* monoclinic ZnMgGeSeBrCl$_3$ in Pm, monoclinic: DFT-r2SCAN V/N 27.2 A^3/atom
* monoclinic MgCl$_2$·2H$_2$O in C2/m, monoclinic: r²SCAN+rVV10 V/N 12.2 A^3/atom; vs measured: volume 12.65 Å³/atom (298 K, diffraction)